antiperovskite CuCo₃N
functional: LDA
remark: doubtful
shear modulus (Hill average): 107.2 GPa
Young's modulus (Hill average): 281.4 GPa
elastic constant C11: 450.7 GPa
elastic constant C12: 149.9 GPa
elastic constant C44: 85.21 GPa
Poisson's ratio (Hill average): 0.313

calcite-type iron borate, uniaxial strain ∥ [0001]: +2%, transverse dimensions constant
functional: PBEsol
theoretical band gap: 0.64 eV

tin diselenide (space group R3̄m, rhombohedral)
functional: LDA
theoretical band gap: 0.31 eV
experiment: SnSe2 (P-3m1): band gap = 1.03 eV (n-type)

W₂Nb₄Si₃Ge (space group Immm, orthorhombic)
functional: HSE06
theoretical band gap: 0.00 eV

IrIn₂ intermetallic (space group Fddd, orthorhombic), (001) biaxial strain, ε = +1.5%
functional: r2SCAN
longest distance from In to its first shell of neighbours: 3.168 Å
strain normal to the (001) plane: -1.183 %

Y₃Ir intermetallic (space group Cmcm, orthorhombic)
functional: PET-MAD-S 1.6 (machine-learned potential)
volume: 27.3 Å³/atom

YFeSn intermetallic (space group P4/nmm, tetragonal), in the unit cell of YFeGe
functional: LDA
density of states within about 0.2 eV of the Fermi level: 1.055 states/eV per atom
spin polarisation near the Fermi level: -28.79 %
largest spin moment on one atom: 0.360 μB

TiTaO₄ (titanium tantalum oxide) (space group P2/c, monoclinic)
functional: MACE-MPA-0 (machine-learned potential)
formation energy: -3.02 eV/atom

Ni3N (space group P6322), +3% biaxial strain in the (10-10) plane, other dimensions held
functional: r2SCAN
density of states within about 0.2 eV of the Fermi level: 0.623 states/eV per atom
energy relative to the unstrained cell: 23.77 meV/atom
mean in-plane stress, positive in tension: 12.09 GPa

Ga2Al4P5As (space group Cm)
functional: mBJ
theoretical band gap: 2.22 eV

Cu₃In₂Bi intermetallic (space group Amm2, orthorhombic)
functional: WC
theoretical band gap: 0.00 eV

ScZr2Au3Al3 (space group Amm2)
functional: PET-MAD-S 1.6 (machine-learned potential)
bulk modulus: 125 GPa

SnHgAg₂S₂Se₂ (space group C2, monoclinic)
functional: LDA
remark: doubtful: it includes the strain energy of another functional's geometry
formation energy: -0.22 eV/atom

Mg₃Y₂Co₂ intermetallic (space group C2/m, monoclinic)
functional: MACE-MPA-0 (machine-learned potential)
shear modulus (Hill average): 24.50 GPa
Young's modulus (Hill average): 63.86 GPa
Poisson's ratio (Hill average): 0.303
longitudinal speed of sound in a polycrystal: 4.563 km/s
transverse speed of sound in a polycrystal: 2.424 km/s
elastic Debye temperature: 292.4 K

Cu₂SiTe₃ (space group Cm, monoclinic)
functional: PBEsol
lattice constant a: 7.297 Å
lattice constant b: 12.49 Å
lattice constant c: 7.162 Å
density: 5.817 g/cm³
mean distance to the nearest neighbour: 2.513 Å
β of the conventional cell: 109.8 °
experiment: Cu2SiTe3 (cubic or tetragonal): density = 5.69 g/cm³ (X-ray density, X-ray diffraction)

NiAg₈In₅ intermetallic (space group Amm2, orthorhombic), (001) biaxial strain, ε = -1.5%
functional: r2SCAN
longest distance from Ni to its first shell of neighbours: 3.063 Å
strain normal to the (001) plane: 1.744 %

AlB₅N₃As₃ (space group Amm2, orthorhombic)
functional: OFR2
density of states within about 0.4 eV of the Fermi level: 0.208 states/eV per atom

Pd₈Sn₃ intermetallic (space group C2/m, monoclinic)
functional: PBEsol
density: 11.46 g/cm³
mean distance to the nearest neighbour: 2.735 Å
lattice constant a: 8.531 Å
lattice constant b: 4.041 Å
lattice constant c: 10.64 Å
β of the conventional cell: 107.4 °

RhCo₇ intermetallic (space group P6̄m2, hexagonal)
functional: r²SCAN+rVV10
density of states within about 0.2 eV of the Fermi level: 0.777 states/eV per atom
spin polarisation near the Fermi level: -63.02 %
largest spin moment on one atom: 1.933 μB

Sn2Ta2O7 (space group C2/m)
functional: HSE06
theoretical band gap: 2.64 eV

manganese disulfide (space group P6₃mc, hexagonal), (0001) biaxial strain, ε = -3.6%
functional: rev-vdW-DF2
density of states within about 0.2 eV of the Fermi level: 0.478 states/eV per atom
spin polarisation near the Fermi level: -18.66 %
largest spin moment on one atom: 2.546 μB
magnetocrystalline anisotropy (positive for an easy axis): -0.063 meV/atom
magnetocrystalline anisotropy per volume (positive for an easy axis): -0.594 MJ/m³
orbital moment of the most magnetic element: -0.001 μB
experiment: unstrained MnS2 (Pa-3): ordered moment = 5 μB (for Mn, 4.2 K)

Al4InP2Sb3 (space group Imm2), -0.75% uniaxial strain along [001]
functional: r2SCAN
hole mass (harmonic mean over directions): 0.232 m_e
energy relative to the unstrained cell: 0.303 meV/atom
uniaxial stress, positive in tension: -0.482 GPa

UAu₂ intermetallic (space group P6/mmm, hexagonal)
functional: PET-OMat-S (machine-learned potential)
remark: not the ground state
volume: 20.7 Å³/atom
experiment: volume = 20.31 Å³/atom (diffraction)

anorpiment (arsenic trisulfide), P = 2 GPa
functional: HSE06+D3(BJ)
theoretical band gap: 2.39 eV
experiment: As2S3 (amorphous) at ambient pressure: optical gap = 2.41 eV (295 K, Tauc plot)